Computed values

Ni2SbTe2 in P63/mmc, No. 194 / r2SCAN+rVV10 / highest mode slope 3.0 cm-1/GPa / highest mode Gruneisen parameter 0.56 / least Gruneisen parameter of modes from 50 cm-1 0.29 / bulk modulus 42 GPa
GeVO4 in Cmmm, No. 65 / r2SCAN+U / highest mode slope 5.2 cm-1/GPa / highest mode Gruneisen parameter 1.63 / least Gruneisen parameter of modes from 50 cm-1 -3.7 / bulk modulus 261 GPa
SrAl2Ge2 in P-3m1, No. 164 / DFT-r2SCAN / highest mode slope 5.9 cm-1/GPa / highest mode Gruneisen parameter 1.15 / least Gruneisen parameter of modes from 50 cm-1 0.9 / bulk modulus 61 GPa
TbIr2Ge2 in P4/nmm, No. 129 / DFT-r2SCAN / highest mode slope 3.3 cm-1/GPa / highest mode Gruneisen parameter 1.97 / least Gruneisen parameter of modes from 50 cm-1 0.8 / bulk modulus 177 GPa
ScRu6P4 in P-6m2, No. 187 / DFT-r2SCAN / highest mode slope 3.1 cm-1/GPa / highest mode Gruneisen parameter 1.73 / least Gruneisen parameter of modes from 50 cm-1 1.22 / bulk modulus 254 GPa
YPd2Ge2 in I4/mmm, No. 139 / DFT-r2SCAN / highest mode slope 4.7 cm-1/GPa / highest mode Gruneisen parameter 2.18 / least Gruneisen parameter of modes from 50 cm-1 1.83 / bulk modulus 122 GPa
BaCoP2O7 in P-1, No. 2 / r2SCAN+U / highest mode slope 2.8 cm-1/GPa / highest mode Gruneisen parameter 0.12 / least Gruneisen parameter of modes from 50 cm-1 -0.6 / bulk modulus 54 GPa
Y3InO in Pm-3m, No. 221 / DFT-r2SCAN / highest mode slope 10.1 cm-1/GPa / highest mode Gruneisen parameter 2.28 / least Gruneisen parameter of modes from 50 cm-1 0.9 / bulk modulus 87 GPa
Ag2ZnSnS4 in I-4 / DFT-r2SCAN / highest mode slope 6.9 cm-1/GPa / highest mode Gruneisen parameter 1.25 / least Gruneisen parameter of modes from 50 cm-1 0.5 / bulk modulus 62 GPa
L12 NbZn3 in Pm-3m, No. 221 / DFT-r2SCAN / highest mode slope 3.4 cm-1/GPa / highest mode Gruneisen parameter 1.88 / least Gruneisen parameter of modes from 50 cm-1 1.4 / bulk modulus 136 GPa
ScPt2Al in Fm-3m, No. 225 / DFT-r2SCAN / highest mode slope 3.0 cm-1/GPa / highest mode Gruneisen parameter 1.84 / least Gruneisen parameter of modes from 50 cm-1 1.84 / bulk modulus 173 GPa
ferroelectric lithium niobate / DFT-r2SCAN / highest mode slope 3.0 cm-1/GPa / highest mode Gruneisen parameter 0.39 / least Gruneisen parameter of modes from 50 cm-1 0.12 / bulk modulus 116 GPa [experiment: bulk modulus = 112 GPa]
Sc2Si3 in Fdd2, No. 43 / DFT-r2SCAN / highest mode slope 5.9 cm-1/GPa / highest mode Gruneisen parameter 1.65 / least Gruneisen parameter of modes from 50 cm-1 1.0 / bulk modulus 108 GPa
fluorite-type cobalt disilicide / DFT-r2SCAN / highest mode slope 3.4 cm-1/GPa / highest mode Gruneisen parameter 1.94 / least Gruneisen parameter of modes from 50 cm-1 1.94 / bulk modulus 197 GPa [experiment: CoSi2 (Fm-3m): bulk modulus = 158 GPa (298 K, 660 A film on Si(100), from fitted C11 and C12, Brillouin scattering)]
SnPO3F (tin(II) monofluorophosphate) in P21/c, No. 14 / r2SCAN+rVV10 / highest mode slope 5.1 cm-1/GPa / highest mode Gruneisen parameter 0.10 / least Gruneisen parameter of modes from 50 cm-1 -0.2 / bulk modulus 23 GPa
Ge2TeSe in R3m / r2SCAN+rVV10 / highest mode slope 0.8 cm-1/GPa / highest mode Gruneisen parameter 0.10 / least Gruneisen parameter of modes from 50 cm-1 -0.43 / bulk modulus 26 GPa [experiment: Ge2TeSe (alloy, R3m): bulk modulus = 43 GPa (synchrotron powder XRD in a diamond anvil cell)]
CuAl in Pmma / DFT-r2SCAN / highest mode slope 5.5 cm-1/GPa / highest mode Gruneisen parameter 2.21 / least Gruneisen parameter of modes from 50 cm-1 1.57 / bulk modulus 132 GPa
Zr3Rh4 in R-3 / DFT-r2SCAN / highest mode slope 2.7 cm-1/GPa / highest mode Gruneisen parameter 2.15 / least Gruneisen parameter of modes from 50 cm-1 0.7 / bulk modulus 180 GPa
Sn3O4 (tritin tetroxide) in P21/c, No. 14 / r2SCAN+rVV10 / highest mode slope 9.3 cm-1/GPa / highest mode Gruneisen parameter 0.44 / least Gruneisen parameter of modes from 50 cm-1 -1.4 / bulk modulus 34 GPa
Na5Sn2 in R-3m / DFT-r2SCAN / highest mode slope 9.2 cm-1/GPa / highest mode Gruneisen parameter 1.05 / least Gruneisen parameter of modes from 50 cm-1 1.0 / bulk modulus 21 GPa
defect chalcopyrite CdAl2Te4 in I-4, No. 82 / r2SCAN+rVV10 / highest mode slope 9.6 cm-1/GPa / highest mode Gruneisen parameter 0.95 / least Gruneisen parameter of modes from 50 cm-1 0.0 / bulk modulus 33 GPa
AgCuCdGeSe4 in I-4 / r2SCAN+rVV10 / highest mode slope 5.7 cm-1/GPa / highest mode Gruneisen parameter 1.31 / least Gruneisen parameter of modes from 50 cm-1 -0.3 / bulk modulus 62 GPa
mullite-type Bi2Al4O9 / DFT-r2SCAN / highest mode slope 5.3 cm-1/GPa / highest mode Gruneisen parameter 0.69 / least Gruneisen parameter of modes from 50 cm-1 -0.9 / bulk modulus 122 GPa [experiment: bulk modulus = 122 GPa (synchrotron powder XRD in diamond anvil cell)]
Co5Ga3 in Cmmm / DFT-r2SCAN / highest mode slope 3.2 cm-1/GPa / highest mode Gruneisen parameter 2.15 / least Gruneisen parameter of modes from 50 cm-1 1.1 / bulk modulus 189 GPa